Calculated properties

revPBE predicts that Ti4NiP [P4/mcc] (+1.5% biaxial strain in the (100) plane) has a calculated band gap E_g of 0.0 eV.
DFT-PBEsol predicts that GeMoO5 [Pmn21] (+3% uniaxial strain along [010]) has a calculated band gap E_g of 0.0 eV.
DFT-PBE gives HfZr2CN2 [C2/c] a mean atomic volume of 12 Å³/atom.
CHGNet 0.3.0+D3(BJ) (machine-learned potential) gives alpha-LiAlO2 (+2.4% uniaxial strain along [1-100]) a mean atomic volume of 8 Å³/atom. In the lab, unstrained LiAlO2 (P41212) shows a volume of 10.52 Å³/atom (diffraction).
DFT-PBE gives Li2TiO3 [C2/m] (C2/m order with 50% unlike pairs) a relative energy vs. C2/c ordering of -0.007 meV/atom.
DFT-PBE gives ordered Na0.25Li1.75O [P-43m] (remark: without LO-TO splitting) a highest phonon wavenumber at q = 0 (without LO–TO splitting) of 653 1/cm.
DFT-PBEsol gives ordered Sn0.25Ge0.75 [Cm] a N(E) within ~0.4 eV of E_F of 0.106 states/eV per atom.
DFT-PBE gives Al2B3N4P [Imm2] (+1.12% shear strain between [001] and [100]) an electron effective mass of 0.52 m_0.
DFT (r2SCAN) predicts that Li2GeWO6 [P4/m] has an electron effective mass of 0.40 m_0.
DFT-PBEsol gives MoPt9 [P-6m2] (on the lattice of MoRu9) a N(E) within ~0.2 eV of E_F of 1.363 states/eV per atom.
SCAN gives ordered Hf0.5Ti0.5Si2 [F222] (at 2.5 GPa) a N(E) within ~0.2 eV of E_F of 0.326 states/eV per atom.
r²SCAN+SOC gives cubic Laves phase LaAl2 a N(E) within ~0.2 eV of E_F of 0.582 states/eV per atom.